DFT results

DFT-PBEsol predicts that WVZrSnS8 [P-1] has a volume of 21 Å³/atom. PET-MAD-S 1.6 (machine-learned potential) predicts that MgAgP [P4/nmm] has a volume of 18 Å³/atom. DFT-PBEsol gives Rb2CaMgF6 [Fm-3m] a volume of 15 Å³/atom. sX-LDA gives Ba2SrCaS4 [P2/m] a volume of 28 Å³/atom. MS1 gives PdSbAs [Pmn21] a volume of 21 Å³/atom. DFT-r2SCAN predicts that Zn5S2SeTe2 [Cm] (-2% isotropic strain within the (001) plane) has a volume of 23 Å³/atom. r²SCAN+D3(BJ) predicts that cinnabar (HgS) [P3221] has a volume of 24 Å³/atom. Experimentally, HgS (P3221) has a volume of 23.55 Å³/atom (diffraction). SevenNet-l3i5 (machine-learned potential) gives Cd2HgZnTe3S [Pmm2] a volume of 32 Å³/atom.